Computed values

crystal; symmetry; system; functional; remark; result; experiment
AuCu3-type YbIn3; -; -; BLYP; -; "longitudinal wave velocity vl 2.52 km/s; shear-wave speed 1.36 km/s; T_Debye 149 K"; -
dithulium trisulfide; Ia-3, cubic; based on the r2SCAN crystal structure; HLE17; 4f levels left out; calculated electronic band gap 2.79 eV; Tm2S3 (cubic): band gap = 2.43 eV
rock-salt tantalum(IV) carbide; -; -; BLYP; -; K0 299 GPa; bulk modulus = 330 GPa
Ti2GeC MAX phase; P6_3/mmc, hexagonal; -; rVV10; -; volume per atom 13.7 Å³ per atom; -
Zn3As2; P42/nmc; on the r2SCAN structure; mBJ; -; calculated minimum direct band gap 0.74 eV; Zn3As2 (I41/acd): band gap = 1.0 eV
CsGdZnTe3; Cmcm, orthorhombic; -; HSE06+D3; in its own antiferromagnetic order; net magnetic moment μ 0.00 Bohr magnetons per atom; -
half-Heusler TiNiSn; F-43m; -; r²SCAN, at 300 K with vibrations; -; volume per atom 17.3 Å³ per atom; volume = 17.44 Å³/atom (diffraction)
Bi3O4Cl; C2/c, monoclinic; -; revPBE+D3; -; enthalpy of formation -1.26 eV/atom; -